## ScN (Fm$\bar{3}$m)
DFT-PBE results
V/N: 11.5 Å^3/atom
expt.: volume 10.94 Å³/atom (diffraction)

## Mo3ReSe8 (Pmm2)
GFN1-xTB (tight binding) results
remark: doubtful: it relaxed to a cell whose proportions differ from the given one's by over 8%
V/N: 19.8 Å^3/atom

## InAlPSb (Pmm2)
DFT (LDA) results
V/N: 26.3 Å^3/atom

## Au$_{2}$P$_{3}$ (C2/m), +1.6% strain applied along the [010] axis
vdW-DF-cx results
V/N: 19.0 Å^3/atom
expt.: unstrained Au2P3 (C2/m): volume 18.77 Å³/atom (diffraction)

## Al6NAs5 (P3m1)
PET-OMat-S (machine-learned potential) results
V/N: 21.3 Å^3/atom

## GaAlN2 (P3m1), -3% biaxial strain in the (0001) plane
PET-OMat-S (machine-learned potential) results
V/N: 10.7 Å^3/atom

## NbSbI (P3m1)
DFT (LDA) results
V/N: 25.5 Å^3/atom

## CdZnTe$_{2}$ (R3m), at 1 GPa
DFT-PBE results
V/N: 32.0 Å^3/atom